Calculated properties

| compound | space group | method | volume per atom [A^3/atom] | measured |
|---|---|---|---|---|
| Cs2Ge2Se5 | C2/c, monoclinic | r2SCAN+rVV10 | 34.7 | - |
| hexagonal indium zinc sulfide | P3m1, trigonal | DFT-r2SCAN | 23.2 | ZnIn2S4 (R3m): volume 22.65 Å³/atom (diffraction) |